First-principles data

ordered Sn0.2Ge0.8S0.2Te0.8 (R3m)
functional: PBE+rVV10L
theoretical widest gap near the Fermi level: 0.498 eV
theoretical gap between filled and empty levels: 0.498 eV

ordered Cd0.8Zn0.2Te (Cm)
functional: HSE06@PBE
theoretical widest gap near the Fermi level: 1.347 eV
theoretical gap between filled and empty levels: 1.347 eV
experimental value: Cd0.8Zn0.2Te (alloy, F-43m): band gap = 1.57 eV (300 K, optical transmission cut-on)